Simulation summary

Compound	Space group	System	Functional	Remark	Result	experiment
ScInO3	R3c	(11-20) surface, 8.1 Å film	PBEsol	-	surface energy per unit area 1.41 J/m^2	-
ScGe2SbTe5	P3m1	neutral Te vacancy (next to 3 Ge), 36-atom cell, from the pure elements	SevenNet-0 (machine-learned potential)	doubtful: it includes the strain energy of another functional's geometry	defect formation enthalpy ΔHf 1.48 eV	-
Sr2ZrTiO6	I4/m, tetragonal	(100) slab, 11.2 Å film	PET-MAD-S 1.6 (machine-learned potential)	-	surface energy per unit area 1.20 J/m^2	-
CdZn2S2Se	Imm2, orthorhombic	bromine substituting for selenium (Br_Se), 1 in 5	PBE	-	cell length a 4.000 angstrom; b-axis lattice constant 4.059 angstrom; unit cell dimension c 17.49 angstrom; ⟨dNN⟩ (dopant site, 4-fold coordination) 2.787 angstrom; volume change per atom 2.340 %	-
hcp metallic silver	-	(0001) slab, 9.5 Å film	PBEsol	-	mean distance to the closest neighbouring atom 2.855 angstrom; distance between the top and bottom atomic planes of the slab 6.984 angstrom; smallest interatomic separation 2.852 angstrom	-
tin(IV) oxide	P3221, trigonal	(0001) slab, 10.4 Å film	PBEsol	-	mean distance to the closest neighbouring atom 1.939 angstrom; distance between the top and bottom atomic planes of the slab 8.163 angstrom; smallest interatomic separation 1.916 angstrom	-
cubic zinc monoselenide	-	(110) slab, 10.0 Å film	SCAN	-	ionization energy 5.92 eV	ionisation energy = 6.82 eV ((110) face, photothreshold)
TaWO4	I41md, tetragonal	(110) slab, 7.4 Å film	PBEsol	-	vacuum work function 4.86 eV	-
LiCuO	I4/mmm, tetragonal	(110) slab, 12.0 Å film	PET-OMAD-S (machine-learned potential)	-	surface energy per unit area 0.42 J/m^2	-
Cu3Sn	P63/mmc, hexagonal	(0001) slab, 6.4 Å film	WC	-	electronic density of states near the Fermi level (within about 0.2 eV) 0.401 states/eV per atom	-
α-elemental gallium	-	(010) slab, 19.1 Å film	r2SCAN+D3(BJ)	-	electronic density of states near the Fermi level (within about 0.2 eV) 0.402 states/eV per atom	-
w-indium mononitride	-	(11-20) slab, 9.0 Å film	r2SCAN+D3(BJ)	-	ionization energy 5.49 eV	-
Bi2SeS2	Pnma, orthorhombic	-	PBEsol	doubtful	static dielectric constant κ 64.6	-
GaAl4P5	Imm2, orthorhombic	(100) slab, 5.8 Å film	r2SCAN	-	surface energy per unit area 1.08 J/m^2	-
Ba4ZrPb3O12	Im-3m, cubic	-	SevenNet-0 (machine-learned potential)	-	G_VRH 63.70 GPa; isotropic Young's modulus in the Voigt–Reuss–Hill (VRH) scheme 159.4 GPa; highest zone-center phonon frequency of the computed cell 665.3 1/cm; mixing enthalpy with respect to Pm-3m BaZrO3 and Pm-3m BaPbO3 -2.888 meV per atom; νH 0.252; longitudinal sound velocity vl (polycrystalline) 5.082 km/s	-
MnPtSe3S	-	2D sheet	LDA	doubtful	ionization energy 5.82 eV	-
HfZrBr4Cl4	P2, monoclinic	-	PET-OMAD-S+D3(BJ) (machine-learned potential)	-	formation energy per atom -1.78 eV atom⁻¹	-
NaLi2N3O6	Imm2, orthorhombic	-	PBEsol	doubtful: it includes the strain energy of another functional's geometry	formation energy per atom -0.96 eV atom⁻¹	-
Ga4P3N	Amm2, orthorhombic	neutral missing nitrogen atom (v_N), 32-atom cell, from the pure elements	PBEsol	doubtful: it includes the strain energy of another functional's geometry	defect formation enthalpy ΔHf 1.99 eV	-
SnPb2Ge8Si3	Cm, monoclinic	-	PET-OMat-S (machine-learned potential)	-	formation energy per atom 0.15 eV atom⁻¹	-
potassium lutetium tetrafluoride	R-3m, rhombohedral	(11-20) slab, 7.7 Å film	HSE06@PBE	-	EA 1.04 eV	-
Si2CSn	I-42d	-	MACE-MPA-0 (machine-learned potential)	-	V/N 17.1 Å³ per atom	-
hafnium titanate	Pmn21, orthorhombic	(100) slab, 5.9 Å film	PBE	-	EA 3.42 eV	-
L12 Pt3Mn	Pm-3m, cubic	(111) slab, 11.3 Å film	r2SCAN	-	surface energy per unit area 1.78 J/m^2	-
InAlN2	P3m1, trigonal	neutral missing indium atom (v_In) (site 1 of 3), 36-atom cell	r2SCAN	-	mean radial shift ⟨Δr⟩ of the defect's first neighbours (negative if inward) 0.057 angstrom; displacement d_max of the most displaced host atom 0.160 angstrom	-
molybdenum mononitride	P63/mmc, hexagonal	-	PBE	-	cell length a 2.859 angstrom; unit cell dimension c 11.40 angstrom; density ρ 9.049 g/cm³; mean distance to the closest neighbouring atom 2.165 angstrom; smallest interatomic separation 2.149 angstrom	MoN (hexagonal): density = 9.18 g/cm³ (theoretical (full) density)
wurtzite gallium(III) antimonide	P63mc, hexagonal	(11-20) slab, 4.3 Å film	PBEsol	-	calculated Eg^dir 1.252 eV	GaSb (P63mc): band gap = 0.84 eV (nanostructure, monochromated valence EELS onset)
magnesium orthotellurate	R-3, rhombohedral	-	r2SCAN+rVV10	-	V/N 10.9 Å³ per atom	-
InGa3Se4	P3m1, trigonal	neutral missing selenium atom (v_Se) (site 4 of 4), 32-atom cell	HSE06	-	calculated largest Eg near the Fermi energy 0.974 eV; calculated E_LUMO − E_HOMO 0.974 eV	-
Pt2GeSi	-	film with its surfaces parallel to the (001) planes, about 7 Å thick (on the ordered crystal's own axes), with Sn for the outermost Ge	r2SCAN+rVV10	-	calculated energy band gap 0.00 eV	-
In2Ga2AlP5	R3m, rhombohedral	(11-20) slab, 8.0 Å film	r2SCAN	doubtful: it includes the strain energy of another functional's geometry	surface energy per unit area 0.77 J/m^2	-
BiSbSe2Te	R3m, rhombohedral	2D sheet, 3 layers	r2SCAN+D3(BJ)	doubtful	ionization energy 5.43 eV	-